Calculated properties

Within vdW-DF-cx, wurtzite beryllium telluride (+1.5% biaxial strain in the (0001) plane) is found to have a volume of 22.8 Å³/atom.
A sheet of SnMgO2 (on the lattice of SnCdO2) was studied in PW91 (remark: doubtful), where its electron affinity equals 2.02 eV.
ordered CdTe₀.₅Se₀.₅ (P-4m2, no. 115) (-3.6% biaxial strain in the (110) plane) was studied in r2SCAN, where its hole mass (harmonic mean over directions) equals 0.208 m_e, its energy relative to the unstrained cell equals 11.51 meV/atom and its mean in-plane stress, positive in tension equals -1.649 GPa.
Within LDA, ordered W₀.₇₅Mo₀.₂₅S₂ (P-6m2, no. 187) (-4.5% biaxial strain in the (0001) plane) is found to have a volume of 15.7 Å³/atom.
Within MACE-MPA-0 (machine-learned potential), HgS₃TeZn₃ (Cm, no. 8) (-0.75% uniaxial strain along [001]) is found to have an energy relative to the unstrained cell of 0.208 meV/atom and a uniaxial stress, positive in tension of -0.371 GPa.
B₂NP (P3m1, no. 156) (+3% uniaxial strain along [0001], other dimensions held) was studied in PBEsol, where its mean distance to the nearest neighbour equals 1.710 Å, its shortest distance from P to its first shell of neighbours equals 1.855 Å and its longest distance from P to its first shell of neighbours equals 2.042 Å.
Cd₇S₃Se₂Te₂ (Imm2, no. 44) was studied in PBE, where its lattice constant a equals 4.387 Å, its lattice constant b equals 30.80 Å, its lattice constant c equals 6.174 Å, its density equals 5.161 g/cm³, its mean distance to the nearest neighbour equals 2.640 Å and its shortest distance from S to its first shell of neighbours equals 2.572 Å.
Within PBE, CdO₆Sc₂Zn₂ (R3m, no. 160) is found to have a mean electron effective mass of 0.34 m_e.
Ag₂AuIn₂Ni (P3m1, no. 156) was studied in PBEsol, where its formation energy equals -0.06 eV/atom.
Within PBEsol+D3(BJ), Na5InS4 (P21/m) is found to have a calculated smallest direct gap of 1.973 eV.
When HgGa2S4 (defect chalcopyrite, I-4) is measured, the bulk modulus is 48.1 GPa (powder, high-pressure experiment). Within PBE, mercury thiogallate (HgGa₂S₄) (I-4, no. 82) (on the lattice of HgGa2Se4) is found to have a bulk modulus of 22 GPa.
Sr2TiN2F2 (I4/mmm) was studied in PBEsol, where its density equals 4.703 g/cm³, its mean distance to the nearest neighbour equals 2.204 Å, its lattice constant a equals 4.034 Å, its lattice constant c equals 12.54 Å and its mean distance from the F site to its first shell of neighbours equals 2.167 Å.
Within PBE, AgCl₂Cu (R-3m, no. 166) (at 4 GPa) is found to have a volume of 18.0 Å³/atom.
Within PET-OMat-S (machine-learned potential), berlinite (aluminium phosphate) (P3₂21, no. 154) (-1.5% uniaxial strain along [11-20]) is found to have an energy relative to the unstrained cell of 0.644 meV/atom and a uniaxial stress, positive in tension of -0.983 GPa.
NiPdSi₂ (Pmn2₁, no. 31) was studied in PET-OMat-S (machine-learned potential), where its bulk modulus equals 150 GPa.
ordered Mg₀.₂Cd₀.₈Te (Imm2, no. 44) (+2.4% biaxial strain in the (010) plane) was studied in LDA, where its calculated smallest direct gap equals 0.484 eV.
AlC₂TaTi₂ (P6₃/mmc, no. 194) (-3.6% biaxial strain in the (0001) plane) was studied in PET-OMat-S (machine-learned potential), where its energy relative to the unstrained cell equals 45.09 meV/atom and its mean in-plane stress, positive in tension equals -16.38 GPa.
Within PBE0, lanthanum yttrium oxide (LaYO₃) (P3m1, no. 156) is found to have a calculated band gap of 6.31 eV.
CoFeO₂ (P3m1, no. 156) was studied in PET-OMat-S (machine-learned potential) (remark: doubtful: it relaxed to a cell whose proportions differ from the given one's by over 8%), where its volume equals 10.2 Å³/atom.
anti-CdCl2-type Cs2O (R-3m) (-2.25% biaxial strain in the (0001) plane, other dimensions held) was studied in r2SCAN, where its mean electron effective mass equals 0.38 m_e.
Experiment gives NiSe (P63/mmc) a density of 7.2 g/cm³ (hexagonal, 298 K) and a = 3.66, c = 5.33 Å (NiAs type, composition may deviate from nominal). hexagonal nickel(II) selenide (P6₃/mmc, no. 194) was studied in rev-vdW-DF2, where its density equals 7.483 g/cm³, its mean distance to the nearest neighbour equals 2.493 Å, its lattice constant a equals 3.684 Å, its lattice constant c equals 5.197 Å and its shortest distance from Ni to another atom equals 2.493 Å.
As measured, TaC (Fm-3m) has a volume of 11.04 Å³/atom (diffraction). rocksalt tantalum monocarbide was studied in MS2, where its volume equals 11.0 Å³/atom.
Measurements on GeO2 (rutile-type, P42/mnm) find a highest zone-centre phonon of 873 cm⁻¹ (300 K, micro-Raman spectroscopy). beta-quartz GeO2 (P6222) was studied in PBEsol (remark: without LO-TO splitting), where its highest zone-center phonon frequency equals 1004 cm-1.
A freestanding sheet of hafnium disulphide (HfS₂) was studied in LAK, where its ionization energy equals 6.96 eV.
Within LDA, ordered Zn₀.₅Cd₀.₅O (P4/mmm, no. 123) is found to have a lowest optical phonon at the zone centre (negative if imaginary) of -45.47 cm⁻¹.
Experimentally, Co2SiO4 (Pnma) has an ordered moment of 3.9 μB (for Co, 4.2 K, Co1 (4a) site, neutron diffraction). γ-cobalt(II) orthosilicate (spins ferromagnetic) was studied in PBE, where its density of states within about 0.4 eV of the Fermi level equals 0.595 states/eV per atom, its spin polarisation near the Fermi level equals -97.95 % and its largest spin moment on one atom equals 2.593 μB.
Experiment gives unstrained BN (zincblende, F-43m) a band gap of 6.4 eV (300 K). Within HSEsol, BN (F-43m) (-0.8% biaxial strain in the (001) plane) is found to have a calculated band gap of 5.59 eV.
Hf3Zr3SiC2N3 (Cm) (-0.8% biaxial strain in the (001) plane) was studied in PET-OMat-S (machine-learned potential), where its energy relative to the unstrained cell equals 1.925 meV/atom and its mean in-plane stress, positive in tension equals -2.941 GPa.
Within PBE, ordered Ta₀.₅Nb₀.₅C (P3m1, no. 156) is found to have a calculated band gap of 0.00 eV.
A freestanding sheet of GeI₂LaLu was studied in PBEsol (remark: doubtful), where its ionization energy equals 4.56 eV.
Within MACE-MPA-0 (machine-learned potential), AgCuNiSn (F-43m, no. 216) (remark: without LO-TO splitting) is found to have a highest zone-center phonon frequency of 168 cm-1.
ordered Ge₀.₇₅Si₀.₂₅ (P-6m2, no. 187) (+1% uniaxial strain along [0001]) was studied in GW (G0W0 from PBE) (remark: doubtful: the step to a band edge, which was taken from another method's bands, may not hold here), where its calculated smallest direct gap equals 0.910 eV.